Task: estimate the r2SCAN meta-GGA result for ZrRuSi (P21/m).
Answer: atomic volume 16.1 Å³ per atom
When ZrRuSi (P-62m) is measured, the volume is 15.78 Å³/atom (diffraction).

Task: estimate the r²SCAN+rVV10 result for Sr incorporated on the Rb sublattice (SrRb) in RbGaCr₂O₈ (rubidium gallium chromium oxide) (C2/m) (1 of 4 replaced) (remark: doubtful: it includes the strain energy of another functional's geometry).
Answer: energy of substitution -2.35 eV

Task: estimate the r2SCAN meta-GGA result for SiGe (R3m).
Answer: cell length a 3.925 Å and c 76.86 Å

Q: What does r2SCAN meta-GGA give for a neutral Ni-site vacancy (VNi) (site 2 of 3) in Fe-Rh-Ni compound Fe₄RhNi₃ (Pmma) (32-atom cell, chemical potentials of the pure elements)?
A: The formation energy E_f is 1.70 eV.